Calculated properties

Within r²SCAN, Y2PdAg (P4/mmm) (remark: without LO-TO splitting) is found to have a highest-frequency Γ mode without LO–TO splitting of 171 cm^-1.

BaPt2As (I-42d) (at a pressure of 0.5 GPa) was studied in PBEsol (remark: without LO-TO splitting), where its highest-frequency Γ mode without LO–TO splitting equals 327 cm^-1.

Within PBEsol, NaICl2 (C2/c) (-1% biaxial strain in the (001) plane) (remark: without LO-TO splitting) is found to have a highest-frequency Γ mode without LO–TO splitting of 264 cm^-1.

Experimentally, PtS2 (P-3m1) has a highest zone-centre phonon of 343 cm⁻¹ (film, Raman). Within SevenNet-l3i5+D3(BJ) (machine-learned potential), 1T-PtS2 (P-3m1) (-1.5% biaxial strain in the (10-10) plane) (remark: without LO-TO splitting) is found to have a highest-frequency Γ mode without LO–TO splitting of 307 cm^-1.